Computed values

Task: estimate the r²SCAN, harmonic result for TiRa2PoO6 (Fm-3m, no. 225).
Answer: lowest Γ-point optical phonon frequency (r2SCAN, negative if imaginary) -190 cm-1, ω_max(Γ) (r2SCAN, no LO-TO splitting) 701 cm-1, r2SCAN minimum phonon frequency ω_min over cell-doubling modes (< 0 if imaginary) -189 cm-1, max. imag. phonon freq. (r2SCAN, listed as negative, 0 if none) -190 cm-1, maximum phonon energy ħω_max (r²SCAN) 701 cm-1 and r2SCAN octahedral tilt mode frequency (negative if imaginary) 123 cm-1

Task: estimate the r²SCAN+rVV10 result for LiAl2Br6Cl (P21).
Answer: modulus of rigidity 5 GPa and Young's modulus of elasticity 13 GPa

Q: What does PBE force theorem, Monte Carlo give for pyrophanite (MnTiO3) (R-3) (transition: Néel)?
A: The T_N (magnetic force theorem) is 120 K.
When MnTiO3 (R-3) is measured, the Néel temperature is 64 K (by magnetic susceptibility and heat capacity).

Task: estimate the r2SCAN meta-GGA result for BaLi2F4 (P2, no. 3).
Answer: energy above the lowest-energy combination of other phases 52 meV/atom

Q: What does r2SCAN meta-GGA give for Ga2Zn2Ni (Fmmm, no. 69)?
A: The volume is 16 A^3/atom.

Task: estimate the DFT (PBE) result for NiTi3S6 (R-3).
Answer: total magnetic moment per atom 0.0 Bohr magnetons per atom

Task: estimate the r²SCAN+rVV10 result for RhAgCs2Cl6 (P-3m1, no. 164).
Answer: ΔHf -1.5 eV atom⁻¹

Task: estimate the r2SCAN meta-GGA result for KMgH3 (Pm-3m).
Answer: volume 13 A^3/atom
In experiments on it, the volume is 13.04 Å³/atom (diffraction).

Task: estimate the HSE06 hybrid DFT result for YRbCs2F6 (P-1, no. 2).
Answer: calculated smallest direct gap 8.02 eV

Q: What does r²SCAN with independent particles and HSE06's gap, at long wavelengths give for IrBa2H5 (Cc, no. 9) (gap: HSE06, wavelength: 589, thickness: 500)?
A: The index of refraction n(λ → ∞) at the independent-particle level is 2.55 and the static birefringence Δn (IPA) is 0.275.

Q: What does r2SCAN meta-GGA give for PdEu3CaN2 (R3m, no. 160)?
A: The volume is 22 A^3/atom.

Q: What does r²SCAN+rVV10 give for V2NbKO8 (Pnma, no. 62)?
A: The calculated band gap is 2.8 eV.